With PW91, we obtain for a free-standing 2D crystal of MoSSe (remark: doubtful) a valence band maximum below the vacuum level of 5.3 eV.
With PBEsol, we obtain for ordered Al0.2In0.6Ga0.2P0.6As0.4 in #6 (remark: doubtful: the gap is so narrow that the bands may be inverted) a CBM effective mass of 0.05 m_e.
Calculations on the Lu(0001) surface in #194 (film thickness 16.4 Å) with revPBE yield a work function φ of 3.1 eV. As measured, Lu (P63/mmc) has a work function of 3.3 eV (experimental value quoted from Michaelson's 1977 compilation).
Calculations on AgAl in #164 with PBE (remark: doubtful) yield an average DOS within approximately ±0.2 eV of the Fermi level of 0.320 states/eV per atom and a Fermi-surface average of vF of 7.095 10⁵ m/s.
Calculations on the ordered W0.5Mo0.5Si2(010) surface in #65 (film thickness 15.6 Å) with BLYP (remark: doubtful: it includes the strain energy of another functional's geometry) yield a γ_surf of 1.6 J/m².
With CHGNet 0.3.0 (machine-learned potential), we obtain for ordered Al0.75Ga0.25N in #221 a V/N of 9 Å³ per atom.
With PBE, we obtain for ordered Hf0.5Zr0.5O2 in #4 a shortest nearest-neighbor distance of 2.043 Å.
With WC, we obtain for a Ni-for-Ti substitution in cubic SrTiO3 (1/8 substitution) a substitution energy of 8.1 eV.
With PW91, we obtain for the ordered NbAs0.5P0.5(100) surface in #44 (film thickness 5.0 Å) a calculated band-gap energy of 0.0 eV.
Calculations on the Mg2ZnO3(001) surface in #71 (film thickness 9.1 Å) with PBEsol0 yield a valence band maximum below the vacuum level of 5.7 eV.
With LDA, we obtain for hcp Fe an average DOS within approximately ±0.2 eV of the Fermi level of 1.135 states/eV per atom and a Fermi-surface average of vF of 3.951 10⁵ m/s.
With r2SCAN, we obtain for an Au-for-Pd substitution in PtPdSi2 in #11 (at a (010) biaxial strain of -3% (ordered structure's axes), site fraction 1/8) (remark: doubtful: it includes the strain energy of another functional's geometry) a substitution energy of 1.8 eV.
With PBE+D3(BJ), we obtain for a free-standing 2D crystal of MoReSe4 in #51 (2-layer) a calculated band-gap energy of 0.0 eV.
With r2SCAN, we obtain for a Bi-for-Te substitution in AgTlTe in #62 (1/8 substitution) a lattice parameter a of 8.856 Å, a b lattice parameter of 4.884 Å, a lattice parameter c of 7.903 Å, an average distance from the dopant site to its 4 nearest neighbors of 2.909 Å and a ΔV_atom/V_atom of -0.055 %.
With PET-MAD-S 1.6 (machine-learned potential), we obtain for ordered Al0.5In0.5B2N3 in #8 a formation energy per atom of -0.8 eV per atom.
Calculations on the LuScP2(110) surface in #123 (film thickness 5.4 Å) with PBE yield a γ_surf of 0.7 J/m².
With PBE, we obtain for the AlN(11-20) surface (film thickness 7.8 Å) a γ_surf of 2.2 J/m².
With rev-vdW-DF2, we obtain for the Sn2SiGe3(11-20) surface in #156 (film thickness: 6.3 Å, termination: H) (remark: doubtful: it includes the strain energy of another functional's geometry) a surface energy γ relative to the bulk crystal and gas-phase H2 of 0.414 J/m².
With TPSS, we obtain for a neutral Co interstitial in CoNiSi4 in R-3m (24-atom cell) an average DOS within approximately ±0.4 eV of the Fermi level of 0.212 states/eV per atom.
With PBEsol, we obtain for In2GaAlSb3As in Pmm2 a V/N of 30 Å³ per atom.
With optB86b-vdW, we obtain for substitutional Si (site 1 of 2) in R8 Ge in #148 (1/32 substitution) an average DOS within approximately ±0.4 eV of the Fermi level of 0.143 states/eV per atom.
With PET-MAD-S 1.6 (machine-learned potential), we obtain for the Ti2HfCN2(110) surface in #139 (film thickness 6.6 Å) a γ_surf of 1.5 J/m².
Calculations on a Ba-for-K substitution in KMgP in #129 (1/8 substitution) with SevenNet-0 (machine-learned potential) yield a substitution energy of -1.0 eV.
Calculations on the CoNiGeSi(010) surface in #26 (film thickness 5.8 Å) with PBEsol yield an average DOS within approximately ±0.2 eV of the Fermi level of 0.500 states/eV per atom.
With PBE, we obtain for a P-for-Sb substitution (next to 1 Cd and 3 Sn) in CdSnSb2 in #160 (1/14 substitution) a substitution energy of 0.4 eV.
With PBEsol, we obtain for the Co2AgCu2(001) surface in #12 (film thickness 4.3 Å) an average DOS within approximately ±0.2 eV of the Fermi level of 1.625 states/eV per atom, a spin polarisation in the vicinity of the Fermi level of -81.23 % and a largest single-site spin moment (m_max) of 1.815 μ_B.
Calculations on the K2HgO2(100) surface in #139 (film thickness 5.8 Å) with PET-OMat-S (machine-learned potential) yield a γ_surf of 0.4 J/m².
With PET-OMAD-S (machine-learned potential), we obtain for the ordered Hf0.5Ti0.5Si2(010) surface in #38 (film thickness 7.2 Å) a γ_surf of 2.0 J/m².
With PBEsol, we obtain for the (101) surface of HfWO4 in P4/mmm (5.7 Å film) an average nearest-neighbor distance of 2.082 Å, a z_max − z_min of the slab's atomic positions of 4.334 Å and a shortest nearest-neighbor distance of 2.017 Å.
With revPBE, we obtain for Ni7Si4 in P-6m2 (remark: doubtful: the average over energy may be far from the value at the Fermi level itself, and can even change the other way) an average DOS within approximately ±0.4 eV of the Fermi level of 0.503 states/eV per atom.
With PET-OMat-S (machine-learned potential), we obtain for the CuPt-ordered InP0.5As0.5(11-20) surface (film thickness 8.5 Å) a γ_surf of 0.5 J/m².
With r2SCAN, we obtain for the (010) surface of Ga3AsSb2 in Imm2 (6.3 Å film) a γ_surf of 0.6 J/m².